First-principles data

Q: What does r2SCAN give for a single niobium impurity atom in CCr<sub>2</sub>V [#63] (remark: it replaces V)?
A: The E<sub>sol</sub> at the solubility limit is 0.49 eV and the solute misfit volume is 4.6 Å³ per solute atom.

Q: What does r2SCAN give for a (10-10)-oriented MgO<sub>5</sub>Zn<sub>4</sub> surface [#156] (top layer Zn<sub>5</sub>O<sub>5</sub>, then Mg<sub>2</sub>Zn<sub>3</sub>O<sub>5</sub>, from the bulk band edges)?
A: The valence band maximum below the vacuum level is 6.17 eV.

Q: What does r²SCAN+rVV10 give for BaS<sub>2</sub>Sn [#14]?
A: The mean atomic volume is 28.8 Å3/atom.
When BaS2Sn (P21/c) is measured, the volume is 28.57 Å³/atom (diffraction).

Q: What does r²SCAN+rVV10 give for a (010)-oriented SSeSi surface [#46] (top layer Se, then S)?
A: The γ<sub>surf</sub> is 0.13 J/m².

Task: estimate the r2SCAN result for the (101) surface of Cu2As [P4/nmm] (ending in Cu over Cu and As).
Answer: workfunction 4.58 eV

Q: What does r²SCAN+rVV10 give for a (021)-oriented C<sub>10</sub>H<sub>8</sub>CdCl<sub>2</sub>N<sub>2</sub> surface [#50] (top layer half a layer of H, then 2 C)?
A: The γ<sub>surf</sub> is 0.21 J/m².

Q: What does r²SCAN+rVV10 with HSE06 band edges give for a Co-on-Cd substitution in cadmium(II) sulfide [#186] (Wyckoff position 2b at (1/3, 2/3, 0.17), growth conditions that minimize the defect formation energy) (remark: further charges may be stable)?
A: The formation energy (E<sub>F</sub> = E<sub>g</sub>/2) is 0.18 eV.

Task: estimate the r²SCAN on a learned potential's paths result for O migration by the vacancy mechanism in CaAl2O4 [P21/m] (charge: -2, path: the easiest).
Answer: diffusion energy barrier 1.08 eV

Task: estimate the r²SCAN+rVV10 with HSE06 band edges result for Ge on As's site in Sr3As4 [Fdd2] (site 16b at 0.09 0.5 0.0).
Answer: (0/−) thermodynamic transition level above the valence band edge 0.61 eV and (0/−) thermodynamic transition level below the conduction band edge 0.54 eV

Task: estimate the HSE06 result for the (010) surface of Ni3Se4O10Cl2 [C2/m] (ending in half a plane of NiCl2 over 3 O, from the bulk band edges).
Answer: valence band maximum below the vacuum level 7.62 eV

Q: What does r2SCAN give for the complex formed by a Mg-on-In substitution and a Si-on-In substitution in c-indium sesquioxide (remark: the host may rearrange around Mg_In–Si_In(+2); the host may rearrange around Mg_In(+1))?
A: The binding energy E<sub>b</sub> for Mg<sub>In</sub><sup>•</sup> + Si<sub>In</sub><sup>•</sup> → (Mg<sub>In</sub>–Si<sub>In</sub>)<sup>••</sup> (energy released on pairing) is 0.40 eV.

Q: What does r2SCAN give for a (10-10)-oriented BiO<sub>6</sub>SrTa surface [#163] (top layer Bi (out of BiTa), then half a layer of O, half a layer of O, Ta (out of BiTa) and Sr<sub>2</sub>O<sub>4</sub>)?
A: The workfunction is 6.18 eV.

Q: What does RPA+ on r²SCAN's orbitals give for K migration by the interstitial mechanism in HfSiO4 (zircon-type, charge +1) (remark: this method missed its lab check)?
A: The activation energy for migration along [0 0 1] is 0.04 eV.

Q: What does r2SCAN give for a (0001)-oriented As<sub>2</sub>Cu<sub>4</sub>K surface [#166] (top layer half a layer of K, then As)?
A: The outward relaxation of surface K atoms relative to the slab center is -0.30 Å.

Task: estimate the HSE06 result for interstitial H in MgSnN2 [I-42d].
Answer: (+/0) thermodynamic transition level above the valence band edge 2.15 eV and (+/0) thermodynamic transition level below the conduction band edge 0.03 eV

Q: What does r2SCAN give for a (111)-oriented kieserite-type ZnSeO<sub>4</sub>·H<sub>2</sub>O surface (top layer H, then H, O, O and O)?
A: The outward relaxation of surface H atoms relative to the slab center is -0.01 Å.

Task: estimate the r²SCAN with HSE06 band edges result for N on Cl's site in Sr2(CN2)Cl2 [C2/m] (in the growth that favours it most) (remark: further charges may be stable).
Answer: formation energy (E<sub>F</sub> = E<sub>g</sub>/2) 3.31 eV

Q: What does HSE06 give for a F-on-S substitution in Cd<sub>5</sub>OS<sub>4</sub> [#119] (4f site at (0, 0.5, 0.66))?
A: The (+/0) thermodynamic transition level above the valence band edge is 1.72 eV and the (+/0) thermodynamic transition level below the conduction band edge is 0.02 eV.

Task: estimate the r2SCAN result for a (101)-oriented La<sub>3</sub>N<sub>3</sub>Pt<sub>2</sub>Si<sub>2</sub> surface [#139] (top layer La, then N and La).
Answer: workfunction 2.57 eV

Task: estimate the r²SCAN with HSE06 band edges result for a C-on-O substitution in strontium dialuminate [#15] (Wyck. 8f, x/a = 0.19, y/b = 0.45, z/c = 0.1).
Answer: no. of unpaired electrons for defect charge -2 0.00

Task: estimate the r²SCAN+rVV10 result for a random substitutional alloy of Cr<sub>0.062</sub>Mo<sub>0.938</sub>Te<sub>2</sub> [#194].
Answer: average magnitude of the local Mo spin moment (atomic spheres) 0.11 μ_B and average magnitude of the local Cr spin moment (atomic spheres) 2.41 μ_B

Task: estimate the r2SCAN result for Si on Ga's site next to Sn on Ga's site in β-Ga2O3 [C2/m] (remark: at or just beyond a band edge in HSE06).
Answer: (2+/0) thermodynamic transition level above the valence band edge 3.60 eV

Q: What does r²SCAN with HSE06 band edges give for an In-on-Zn substitution in 10H-zinc(II) sulfide (Wyckoff position 2b at (1/3, 2/3, 0.1), growth conditions that minimize the defect formation energy) (remark: further charges may be stable)?
A: The E<sub>form</sub> at the VBM (q = +1) is -1.54 eV and the E<sub>form</sub> at the VBM (q = -1) is 4.68 eV.

Task: estimate the HSE06 result for the complex formed by a Si-on-N antisite defect and O at an interstitial site in β-trisilicon tetranitride (remark: Si_N–O_i can rearrange into a lower defect).
Answer: binding energy E<sub>b</sub> for neutral defects (energy released on pairing) 4.14 eV

Task: estimate the r²SCAN+rVV10 result for AuS<sub>2</sub>Sb<sub>2</sub> [#11].
Answer: N(E<sub>F</sub>) including spin-orbit coupling 0.18 per eV per atom

Q: What does r²SCAN with HSE06 band edges give for a vacant Y site in O<sub>6</sub>ScY<sub>3</sub> [#148] (under the most favorable growth conditions for the defect)?
A: The formation energy (E<sub>F</sub> = E<sub>g</sub>/2) is 1.81 eV.

Q: What does r²SCAN with HSE06 band edges give for Ca4Al2Si2O11 [C2]?
A: The p-type Fermi-level pinning energy relative to the valence band maximum is 0.90 eV and the n-type doping limit below the CBM is 2.30 eV.

Q: What does r²SCAN+rVV10 give for a self-localized hole in As<sub>4</sub>HgMgSn<sub>2</sub> [#82] (remark: no self-trapped carrier was found)?
A: The polaron binding energy is 0.00 eV.

Q: What does r²SCAN with HSE06 band edges give for a N-on-O substitution in La<sub>2</sub>O<sub>5</sub>Zn<sub>2</sub> [#62] (4c site (0.4, 0.25, 0.88), most favorable growth conditions for this defect) (remark: further charges may be stable)?
A: The E<sub>form</sub> at the VBM (q = +1) is 3.50 eV, the E<sub>form</sub> at the VBM (q = 0) is 2.83 eV and the E<sub>form</sub> at the VBM (q = -1) is 3.13 eV.

Task: estimate the r²SCAN with HSE06 band edges result for a N-on-O substitution in CsO<sub>8</sub>P<sub>2</sub>Sb [#147] (6g (0.06, 0.35, 0.37)).
Answer: (+/0) thermodynamic transition level above the valence band edge 0.58 eV, (+/0) thermodynamic transition level below the conduction band edge 4.66 eV, (0/−) thermodynamic transition level above the valence band edge 2.59 eV and (0/−) thermodynamic transition level below the conduction band edge 2.65 eV

Task: estimate the r²SCAN+rVV10 with HSE06 band edges result for La on Ba's site in Ba4TiSb4 [P42/nmc] (in the growth that favours it most).
Answer: E<sub>form</sub> at the VBM (q = +1) 0.04 eV, E<sub>form</sub> at the VBM (q = 0) 0.80 eV and E<sub>form</sub> at the VBM (q = -1) 2.00 eV

Task: estimate the r²SCAN+rVV10 with HSE06 band edges result for a vacant As site in As<sub>4</sub>BeMgSn<sub>2</sub> [#82] (under the most favorable growth conditions for the defect).
Answer: E<sub>form</sub> at the VBM (q = +1) 1.47 eV, E<sub>form</sub> at the VBM (q = 0) 1.62 eV and E<sub>form</sub> at the VBM (q = -1) 2.10 eV